| formula | space group | case | measured | method | remark | result |
|---|---|---|---|---|---|---|
| Hf2SnS6 | P-3m1 | at 1.5 GPa | - | r2SCAN+D3(BJ) | - | volume 22 Å³/atom |
| ZnRh3 | #187 | - | - | HSE03 | - | density of states within about 0.2 eV of the Fermi level 0.781 states/eV per atom; mean Fermi velocity 4.479 10⁵ m/s |
| ZnNbF6 | P312 | +2.4% biaxial strain in the (0001) plane | - | PET-OMAD-S (machine-learned potential) | - | energy relative to the unstrained cell 2.560 meV/atom; mean in-plane stress, positive in tension 1.310 GPa |
| Au2ZnGe | #225 | - | - | MACE-MPA-0 (machine-learned potential) | - | bulk modulus 96 GPa |
| Zr2BTe | #166 | - | - | DFT (r2SCAN) | - | volume 20 Å³/atom |
| L21 Fe2MnGa | - | - | - | r2SCAN+rVV10 | not the ground state | theoretical band gap 0.0 eV |
| Mg2Si2P3Bi | C2 | - | - | DFT (r2SCAN) | - | hole mass (harmonic mean over directions) 0.288 m_e |
| In3BN2P2 | #115 | under biaxial strain of +1.5% in the (001) plane | - | DFT (r2SCAN) | - | density of states within about 0.2 eV of the Fermi level 0.080 states/eV per atom; energy relative to the unstrained cell 3.583 meV/atom; mean in-plane stress, positive in tension 2.284 GPa |
| Sn3PtS4Se2Te2 | #1 | - | - | HSE06+D3(BJ) | - | electron effective mass 0.38 m_e |
| Cd3Pt6CoNi2 | C2/m | - | - | PBEsol+SOC | - | density of states within about 0.4 eV of the Fermi level 0.928 states/eV per atom; largest spin moment on one atom 1.937 μB; largest orbital moment on one atom, in size 0.136 μB |
| HfNbF6 | #225 | - | - | LDA+U | doubtful: a missing or small moment may come from starting with too little spin, or none | density of states within about 0.2 eV of the Fermi level 1.263 states/eV per atom |
| InAl7N5AsP2 | #6 | +2% strain along [010], no Poisson relaxation | - | hybrid DFT (HSE06) | - | theoretical band gap 0.6 eV |
| RbLi2SbBr6 | #148 | - | - | hybrid DFT (HSE06) | - | theoretical smallest direct gap 3.748 eV |
| SrNi2P2 | I4/mmm | - | - | SevenNet-0 (machine-learned potential) | - | lowest optical phonon at the zone centre (negative if imaginary) 88.73 cm⁻¹ |
| BeCd2Te3 | #36 | - | - | r2SCAN+D3(BJ)-ATM | - | volume 30 Å³/atom |
| ZrPtAg2 | #63 | in the unit cell of ZrPtPd2 | - | rSCAN | - | density of states within about 0.2 eV of the Fermi level 0.752 states/eV per atom |
| PbSc2RuO6 | #146 | under biaxial strain of -1% in the (0001) plane | - | DFT (LDA) | - | magnetic moment 0.2 μB/atom |
| RhIn2 | #140 | - | - | AM05 | - | density of states within about 0.4 eV of the Fermi level 0.497 states/eV per atom |
| NbCdI4 | #12 | - | - | HISS+SOC | - | density of states within about 0.2 eV of the Fermi level 0.258 states/eV per atom |
| CaMg2Bi2 | P-3m1 | at 2 GPa | CaMg2Bi2 (P-3m1) at ambient pressure: volume 29.76 Å³/atom (diffraction) | r2SCAN-L | - | volume 28 Å³/atom |
| GaAl2BN4 | #121 | - | - | PET-MAD-S 1.6 (machine-learned potential) | without LO-TO splitting | highest zone-center phonon 797 cm-1 |
| La2MgZnN | P4/mmm | - | - | DFT (r2SCAN) | - | density 5.578 g/cm³; mean distance to the nearest neighbour 2.553 Å; lattice constant a 5.172 Å; lattice constant c 4.246 Å; mean distance from the Mg site to its 2 nearest neighbours 2.123 Å |
| Mg2NiAg | Fm-3m | - | - | DFT (r2SCAN) | - | formation energy -0.1 eV/atom |
| BaCa2Br6 | #162 | +2.4% uniaxial strain parallel to [0001] | - | DFT (PBEsol) | - | theoretical smallest direct gap 4.765 eV |